Calculated properties

Within MACE-MPA-0 (machine-learned potential), orthorhombic Sc<sub>4</sub>CP<sub>2</sub> in Pbam is found to have a lowest zone-center optical phonon frequency (negative if imaginary) of 104.4 cm⁻¹.
A neutral vacant aluminum site (3-fold site) in hexagonal NiAg<sub>2</sub>Al<sub>3</sub> in P-6m2 (supercell of 24 atoms) was studied in MVS, where its electronic DOS in a window of about ±0.4 eV centered on the Fermi energy equals 0.329 states/eV per atom.
Within PET-OMat-S (machine-learned potential), monoclinic Y<sub>2</sub>IrNi in P2<sub>1</sub>/m is found to have an atomic volume of 21 A^3/atom.
Br substituting for S (site 1 of 4) in ZrTeS4 in Pmn21 (1 in 16) was studied in HSE06+D3(BJ), where its calculated largest E<sub>g</sub> near the Fermi energy equals 1.058 eV and its calculated HOMO-LUMO gap equals 0.000 eV.
A neutral vacant nitrogen site in orthorhombic Ga<sub>4</sub>NAs<sub>3</sub> in Amm2 (vs. pure elements, 32 atoms/cell) was studied in DFT (LDA) (remark: doubtful: it includes the strain energy of another functional's geometry), where its formation energy E<sub>f</sub> equals 1.5 eV.
Within MS-B86bl, Ba3Al2SnO9 in P-3m1 is found to have an atomic volume of 13 A^3/atom.
ilmenite-type magnesium metagermanate in R-3 was studied in GW (G₀W₀@r2SCAN), where its calculated minimum direct energy gap equals 6.868 eV. Experimentally, MgGeO3 (Pbca) has an optical gap of 5.68 eV (polycrystal, 295 K, diffuse reflectance).
A neutral indium antisite on the gold site in tetragonal Ba<sub>2</sub>AuInO<sub>4</sub> in P4/mmm (supercell of 32 atoms) was studied in HSE03, where its calculated largest E<sub>g</sub> near the Fermi energy equals 0.685 eV and its calculated HOMO-LUMO gap equals 0.586 eV.